DFT results

| Formula | Symmetry | Case | Method | V/N [Å^3/atom] | measured |
|---|---|---|---|---|---|
| HfZr | P$\bar{6}$m2 | - | DFT-r2SCAN | 22.9 | - |
| MnFePtNi$_5$ | Immm | - | PET-OMat-S (machine-learned potential) | 11.9 | - |
| D019 V$_3$Sn | - | at 4 GPa | DFT (LDA) | 14.3 | V3Sn (P63/mmc) at ambient pressure: volume = 15.99 Å³/atom (diffraction) |
| rhombohedral Sb | R-3m | -0.5% uniaxial strain along [11-20] | MS2 | 29.3 | unstrained Sb (R-3m): volume = 29.99 Å³/atom (78 K, diffraction) |
| SnGe7 | P3m1 | - | PET-OMat-S (machine-learned potential) | 25.5 | - |
| LiMg$_2$Ge | Fm$\bar{3}$m | - | DFT (LDA) | 17.8 | - |
| Ge2HfZrO6 | P4/mmm | - | DFT-PBE | 13.9 | - |
| Pd$_4$Au$_3$Ag$_2$Sn$_3$ | P$\bar{3}$m1 | -1.2% isotropic strain within the (11$\bar{2}$0) plane | PET-OMat-S (machine-learned potential) | 17.9 | - |
| Ag4Cu3FeF12 | P-1 | - | PBE+U | 13.4 | - |
| CdMg$_2$O$_3$ | I$\bar{4}$m2 | - | PET-OMat-S (machine-learned potential) | 13.7 | - |
| Mn$_2$B$_2$C | Cmcm | - | DFT-PBE | 8.0 | - |
| Nb$_2$AsP | Cm | uniaxial [100] strain of +1.6% | DFT-PBE | 17.0 | - |